Computed values

compound, space group, system, theory, remark, result, experiment
MoAuZn, P4mm, -, r2SCAN, -, mean atomic volume 15.5 Å³/atom, -
sodium hexabromoplatinate(IV), R-3, -, HSE06+D3(BJ), -, directionally averaged hole effective mass (harmonic mean) 0.866 m_0; isotropic shear modulus μ (Hill approximation) 10.11 GPa; E_Hill 25.83 GPa; elastic constant C11 38.43 GPa; elastic constant C12 15.06 GPa; elastic constant C13 11.67 GPa, -
Sc3Se2S2, C2/m, -, HSE06, -, lowest q = 0 optical phonon frequency ν_opt (minus sign if imaginary) 102.2 1/cm, -
BaNiZnF6, P312, -, WC, -, E_form -2.71 eV/atom, -
ScSb3Se4S2, Pm, -, r2SCAN+D3(BJ), -, mean atomic volume 25.9 Å³/atom, -
Au3ZnAl2, P4/mmm, -, PBEsol, -, "elastic constant C33 197.5 GPa; elastic constant C44 52.15 GPa; direction-averaged Drude plasma frequency 7.539 eV; intraband plasma energy for polarisation parallel to the basal plane 8.112 eV; ħω_p,c 6.238 eV; ρ0λ averaged over transport directions 10.92 10⁻¹⁶ Ω m²", -
TaNb3C4, Pm-3m, -, PBEsol+DMFT, -, theoretical band-gap energy 0.00 eV, -
ScIn3N4, P-43m, -, PBEsol, -, max. Γ phonon freq. (computed cell) 609.1 1/cm; ΔH_mix relative to InN (F-43m) and ScN (F-43m) 9.439 meV/atom, -
scandium oxide, Pbcn, on the lattice of In2O3, r2SCAN, -, "lowest q = 0 optical phonon frequency ν_opt (minus sign if imaginary) 109.0 1/cm; relative permittivity εr (electronic contribution, averaged over directions) 4.577; static refractive index n(0) averaged over directions 2.139", "unstrained Sc2O3 (Ia-3): electronic permittivity 3.96 (square of refractive index), refractive index 1.9943 (single crystal, at 589.3 nm, small-prism refractometry)"
Mg2Zn2SnGeO8, C2/m, -, MACE-MPA-0+D3(BJ) (machine-learned potential), -, isotropic shear modulus μ (Hill approximation) 68.49 GPa; E_Hill 177.9 GPa; max. Γ phonon freq. (computed cell) 640.9 1/cm; ΔH_mix relative to MgZnSnO4 (Imma) and MgZnGeO4 (Imma) 8.105 meV/atom; Poisson's ratio from the Hill-averaged bulk and shear moduli 0.299; polycrystalline longitudinal elastic wave velocity vl 6.699 km/s, -
Li5Se, P-62m, -, HSE06, doubtful: it includes the strain energy of another functional's geometry, E_form -0.48 eV/atom, -
BaSrPd2Ga2, P-3m1, -, r2SCAN, -, phonon resistivity ρph perpendicular to c at T = 300 K 28.61 μΩ·cm; ρph(300 K) along c 99.69 μΩ·cm; dimensionless electron–phonon coupling λel-ph 0.644; electron MFP at 300 K 4.631 nm, -
HfSiC2, Cm, -, PBEsol, -, E_form -0.06 eV/atom, -
cubic strontium hafnate, Pm-3m, at 10 GPa, r2SCAN, without LO-TO splitting, highest optical phonon frequency at Γ 661 1/cm, -
Ca2FeO3, Immm, -, HSE06, not the ground state, magnetic moment per atom 0.00 Bohr magnetons per atom, -
cubic thallium hexafluorosilicate, Fm-3m, -, B3PW91, -, theoretical Eg (direct) 6.601 eV, -
CuSiAsTe, R3m, -, TM, -, average DOS within approximately ±0.2 eV of the Fermi level 0.298 states/eV per atom; Fermi-surface average of vF 4.057 10⁵ m/s, -
Cu2AuSbSe4, I-42m, -, vdW-DF2, -, mean atomic volume 27.6 Å³/atom, -
SrSbS2Cl, C2/m, -, GW (G0W0 from r2SCAN), -, theoretical Eg (direct) 2.658 eV, -
YScAu2Ge2, P3m1, -, LDA, -, average DOS within approximately ±0.2 eV of the Fermi level 0.284 states/eV per atom, -
alpha-rhombohedral boron, -, at 7.5 GPa, PBEsol, -, mean atomic volume 6.9 Å³/atom, B (R-3m) at ambient pressure: volume 7.32 Å³/atom (diffraction)
In2PbBr2I2, C2/m, -, M05, -, theoretical band-gap energy 3.01 eV, -
AuCu6Ge, P-6m2, -, MACE-MPA-0 (machine-learned potential), -, lowest q = 0 optical phonon frequency ν_opt (minus sign if imaginary) 80.10 1/cm, -
alpha-gallium oxide, R-3c, +1.5% uniaxial strain along [1-100], r2SCAN, -, lattice parameter along the a axis 5.033 angstrom; cell length c 13.40 angstrom; crystallographic density Dx 6.420 g/cm3; ⟨dNN⟩ 1.922 angstrom; shortest Ga–neighbor distance in the first coordination shell 1.919 angstrom; longest Ga–neighbour distance in the first coordination sphere 2.099 angstrom, "unstrained Ga2O3 (corundum, R-3c): density 6.44 g/cm³ (calculated from unit cell); unstrained Ga2O3 (α (corundum type), R-3c): a = 4.979, c = 13.429 Å (297 K, X-ray diffraction)"
H2Hg2O3, P-3m1, -, RPA@r2SCAN, -, E_form -0.52 eV/atom, -
In2Ga2P3As, P-4m2, -, LDA, -, E_form -0.28 eV/atom, -
SnPbGe2Te6, P312, -0.5% biaxial strain in the (0001) plane, rVV10, -, mean atomic volume 33.5 Å³/atom, -
VCu2Al, Fm-3m, -, PET-OMat-S (machine-learned potential), -, lowest q = 0 optical phonon frequency ν_opt (minus sign if imaginary) 149.2 1/cm, -
lithium gallium selenide, I-42d, -, rev-vdW-DF2, -, average electron effective mass 0.23 m_0, -
Cu2In, Cmcm, -, PBEsol, -, average DOS within approximately ±0.2 eV of the Fermi level 0.278 states/eV per atom; direction-averaged Drude plasma frequency 7.803 eV; ρ0λ averaged over transport directions 9.271 10⁻¹⁶ Ω m², -
Sc3As2S, Immm, -, optB88-vdW, -, theoretical band-gap energy 0.00 eV, -
Sc3Ru2Pt, Cmmm, -, PET-OMat-S (machine-learned potential), -, "isotropic shear modulus μ (Hill approximation) 61.36 GPa; E_Hill 161.2 GPa; Poisson's ratio from the Hill-averaged bulk and shear moduli 0.314; polycrystalline longitudinal elastic wave velocity vl 5.088 km/s; speed of sound (shear waves, polycrystal) 2.652 km/s; Debye characteristic temperature from elastic data 344.4 K", -